Formula  Symmetry  System  Functional  Remark  E_vac − EF [eV]  experiment
fcc Cu(311)  -  4.3 Å thick film  DFT-PBEsol  -  4.5  work function 4.42 eV ((311) face)
tetrataenite (FeNi)  -  (110) surface, 7.0 Å thick film  DFT-PBEsol  -  4.7  -
CoFe  Cmmm  (010) surface, 8.0 Å film  DFT-PBEsol  -  5.1  -
AlZr₂C MAX phase(112̄0)  P6₃/mmc  6.6 Å thick film  DFT-r2SCAN  -  3.0  -
MoPI  P6₃mc  2D sheet, 3-layer slab  DFT (LDA)  doubtful  5.4  -
SnTiS₂Se₂  Pm  2D sheet, 2-layer slab  PBE+D3(BJ)  doubtful  5.9  -
Al₄Cu(010)  Immm  7.7 Å thick film  rSCAN  -  4.6  -
CuMgO₂(001)  I4₁/amd  6.8 Å thick film  DFT-PBE  -  4.5  -
AlInAsSb(112̄0)  R3m  7.9 Å thick film  DFT-PBE  -  3.9  -
Ni₂FeMn(110)  Pmmm  4.0 Å thick film  DFT (LDA)  not the ground state  4.6  -
Ti(101̄0)  P6/mmm  16.7 Å thick film  DFT-PBE  -  3.4  Ti (P63/mmc): work function 4.45 eV (photoelectric)
Pb₄HgPt(100)  I422  11.3 Å thick film  DFT-PBE  -  3.8  -
TaTiSi₄(110)  F222  8.3 Å thick film  DFT-PBE  -  4.3  -
CuSrBaO₃(100)  Pmmn  7.4 Å thick film  vdW-DF2  -  1.4  -
NiPdSi₂(110)  Pmm2  11.4 Å thick film  DFT-PBEsol  doubtful  4.8  -
VHfO₄(100)  Cmmm  9.8 Å thick film  DFT-PBEsol  -  6.3  -